When La$_2$SnTe$_3$ (lanthanum tin telluride) (P2$_1$/m) is calculated with HSEsol, the formation enthalpy is -1.51 eV atom⁻¹.

When TeSe$_2$ (P$\bar{3}$m1) is calculated with r2SCAN+rVV10, the formation enthalpy is 0.00 eV atom⁻¹.

When Ba$_3$MgSi$_2$ (barium magnesium silicide) (P2$_1$/m) is calculated with DFT-PBE, the formation enthalpy is -0.33 eV atom⁻¹.

We ran HSEsol on KAgBr$_2$ (potassium silver bromide) (Cmcm) and found that its formation enthalpy is -1.17 eV atom⁻¹.

We ran DFT (r2SCAN) on RbNaPb$_2$Se$_3$ (rubidium sodium lead selenide) (P$\bar{1}$) and found that its formation enthalpy is -0.93 eV atom⁻¹.

We ran r2SCANh on Sr$_2$CuReO$_6$ (strontium copper rhenium oxide) (I4/m) and found that its formation enthalpy is -2.21 eV atom⁻¹.

When BeAl$_2$VO$_6$ (beryllium aluminum vanadium oxide) (Pna2$_1$) is calculated with r2SCAN+U, the formation enthalpy is -3.03 eV atom⁻¹.

We ran HSEsol on AgInTe$_2$ chalcopyrite and found that its formation enthalpy is -0.38 eV atom⁻¹. Experimentally, AgInTe2 (I-42d) has a formation enthalpy of -115 kJ/mol (at 298 K, by electromotive force measurements).

When K$_2$CoMnS$_4$ (potassium cobalt manganese sulfide) (Fddd) is calculated with DFT (r2SCAN), the formation enthalpy is -1.01 eV atom⁻¹.

When BaCuF$_4$ (barium copper fluoride) (R$\bar{3}$) is calculated with DFT-PBE, the formation enthalpy is -2.68 eV atom⁻¹.

We ran r2SCAN+rVV10 on pyrochlore Y$_2$V$_2$O$_7$ and found that its formation enthalpy is -3.31 eV atom⁻¹.

We ran r2SCAN+rVV10 on ordered K$_{0.2}$Li$_{0.8}$Br (P2$_1$) and found that its formation enthalpy is -1.74 eV atom⁻¹.

We ran DFT (r2SCAN) on SrCa2SnS4 (P4/mmm) and found that its formation enthalpy is -1.93 eV atom⁻¹.

When La$_5$OsS$_3$Cl (Cm) (no spin) is calculated with DFT (r2SCAN), the formation enthalpy is -1.86 eV atom⁻¹.

We ran DFT (r2SCAN) on GdTa5Os4 (P4/m) and found that its formation enthalpy is -0.28 eV atom⁻¹.

When Li3CaF5 (Cmcm) is calculated with DFT (r2SCAN), the formation enthalpy is -3.49 eV atom⁻¹.